Calculated properties

Task: estimate the HSE06+D3(BJ) result for an isolated sheet of 1T-TaTe$_2$ (space group #164) (layer count 2).
Answer: calculated bandgap 0.00 eV
In the lab, bulk TaTe2 (C2/m) shows a band gap of 0 eV (metallic, no gap).

Q: What does DFT-HSE06 give for a Mn$_2$YB$_2$(100) slab (space group #139) (6.9 Å thick film)?
A: The calculated bandgap is 0.00 eV.

Task: estimate the DFT-r2SCAN result for Sb replacing Hg (next to 1 Se and 3 Te) in Hg$_2$Cd$_4$Se$_3$Te$_3$ (space group #156) (substitution level 1/6).
Answer: calculated largest E$_g$ near the Fermi energy 0.469 eV and calculated E$_{gap}$ (HOMO-LUMO) 0.000 eV

Q: What does DFT-r2SCAN give for a neutral Si vacancy in V6WSi (space group Pm-3) (32-atom cell, from the pure elements)?
A: The E$_{form}$ is 5.30 eV.

Q: What does r²SCAN+SOC give for Re replacing Mo in MoVSb$_4$ (space group #8) (substitution level 1/6)?
A: The near-Fermi-level density of states (DOS, window half-width ≈ 0.4 eV) is 0.502 states/eV per atom.

Task: estimate the EAM (force field) result for W$_4$TaTi (space group #65).
Answer: V/N 16.4 Å^3/atom

Q: What does DFT (LDA) give for Al$_4$Ga$_2$As$_3$Sb$_3$ (space group #6)?
A: The calculated largest E$_g$ near the Fermi energy is 0.358 eV and the calculated E$_{gap}$ (HOMO-LUMO) is 0.358 eV.

Task: estimate the DFT-r2SCAN result for Sc$_3$HfGe$_4$Sb$_4$ (space group #107).
Answer: density ρ 7.094 g/cm3, mean nearest-neighbour (NN) spacing 2.833 Å, cell length a 5.375 Å, lattice constant c 17.68 Å, avg. distance from Hf to its 9 NNs 2.951 Å and avg. distance from Sc to its 9 NNs 2.972 Å